Crystal; Symmetry; Case; expt.; Functional; Remark; Result
trigonal NbSSe; P-3m1; Cl_Se defect, 1 out of 8; -; PBE; -; near-Fermi-level density of states (DOS, window half-width ≈ 0.4 eV) 0.607 states/eV per atom
NbMo2; P-3m1; Sn substituting for Nb, under +2.4% of biaxial strain in the (0001) plane ({111} on the underlying cubic axes), 25% Sn; -; revTPSS; -; near-Fermi-level density of states (DOS, window half-width ≈ 0.4 eV) 0.620 states/eV per atom
hexagonal BeZrB; P-6m2; Sc_Zr defect, 1 out of 8; -; PBEsol; -; near-Fermi-level density of states (DOS, window half-width ≈ 0.4 eV) 0.458 states/eV per atom
TaNbW2S8; -; nanosheet; -; PBE; -; near-Fermi-level density of states (DOS, window half-width ≈ 0.4 eV) 0.418 states/eV per atom
orthorhombic Pd2SiGe; Pmc2_1; -; -; r2SCAN; -; near-Fermi-level density of states (DOS, window half-width ≈ 0.4 eV) 0.256 states/eV per atom
vulcanite (copper monotelluride); -; -; -; vdW-DF; -; near-Fermi-level density of states (DOS, window half-width ≈ 0.4 eV) 0.369 states/eV per atom
fluorite-type cobalt disilicide; Fm-3m; As_Si defect, 1 out of 16; -; LDA; -; near-Fermi-level density of states (DOS, window half-width ≈ 0.4 eV) 0.305 states/eV per atom
FeCo2Si; Fm-3m; neutral Si-on-Fe antisite, 32-atom cell; -; PBEsol; -; "near-Fermi-level density of states (DOS, window half-width ≈ 0.4 eV) 0.798 states/eV per atom; spin polarization around the Fermi energy -49.30 %; net spin magnetisation per cell 37.9 μB; largest local spin magnetic moment μ_spin 2.705 μB"
orthorhombic Hf3Zr2N5; Immm; v_N^{0} defect (site 3 of 3), 30-atom simulation cell; -; rSCAN; -; near-Fermi-level density of states (DOS, window half-width ≈ 0.4 eV) 0.293 states/eV per atom
tetragonal Si2GeC; P-4m2; -; -; PBE; -; near-Fermi-level density of states (DOS, window half-width ≈ 0.4 eV) 0.169 states/eV per atom
orthorhombic Ti2MoSi6; C222; -; -; r²SCAN+rVV10; -; near-Fermi-level density of states (DOS, window half-width ≈ 0.4 eV) 0.288 states/eV per atom
tetragonal WRe2O9; P4/mmm; N_O defect (site 1 of 4), 11.1% N-doped; -; RPBE; doubtful; near-Fermi-level density of states (DOS, window half-width ≈ 0.4 eV) 0.170 states/eV per atom
monoclinic W3VO8; Cm; -; -; r2SCAN; -; near-Fermi-level density of states (DOS, window half-width ≈ 0.4 eV) 0.325 states/eV per atom
trigonal NbWSSe3; P3m1; -; -; GFN1-xTB (tight binding); -; near-Fermi-level density of states (DOS, window half-width ≈ 0.4 eV) 0.561 states/eV per atom
hexagonal RbTiPBr2; P-6m2; -; -; PBEsol; -; near-Fermi-level density of states (DOS, window half-width ≈ 0.4 eV) 0.303 states/eV per atom
rhombohedral GeIn2Te4; R3m; -; -; rev-vdW-DF2; -; near-Fermi-level density of states (DOS, window half-width ≈ 0.4 eV) 0.312 states/eV per atom
Zr3Ta2C5; R-3m; N substituting for C (site 3 of 3), 20% N; -; r2SCAN; -; near-Fermi-level density of states (DOS, window half-width ≈ 0.4 eV) 0.254 states/eV per atom
rock-salt hafnium nitride; -; -; shear modulus 141 GPa (isotropic average), Young's modulus 411 GPa (rock salt), C11 679 GPa (295 K, neutron scattering), C12 119 GPa (rock salt), C44 150 GPa (rock salt); r2SCAN; -; "near-Fermi-level density of states (DOS, window half-width ≈ 0.4 eV) 0.288 states/eV per atom; Hill shear modulus 171.6 GPa; modulus of elasticity (Hill average) 430.5 GPa; stiffness matrix element C11 639.1 GPa; stiffness matrix element C12 119.0 GPa; stiffness matrix element C44 129.1 GPa"
hcp Zn; P63/mmc; -; -; RPBE; -; near-Fermi-level density of states (DOS, window half-width ≈ 0.4 eV) 0.206 states/eV per atom
tetragonal CuBiOTe; P4/nmm; v_Bi^{0} defect, 32-atom simulation cell; -; PBE; -; near-Fermi-level density of states (DOS, window half-width ≈ 0.4 eV) 0.258 states/eV per atom
NbW2S6; -; nanosheet; -; PBEsol; -; near-Fermi-level density of states (DOS, window half-width ≈ 0.4 eV) 0.335 states/eV per atom
triclinic Zr2Ti2Si3Ge; P1; -; -; PBEsol; -; near-Fermi-level density of states (DOS, window half-width ≈ 0.4 eV) 0.407 states/eV per atom
AuBeSb; Cmc21; -; -; MS2; -; near-Fermi-level density of states (DOS, window half-width ≈ 0.4 eV) 0.161 states/eV per atom
hafnium indium carbide MAX phase; P6_3/mmc; -; -; BLYP; -; near-Fermi-level density of states (DOS, window half-width ≈ 0.4 eV) 0.287 states/eV per atom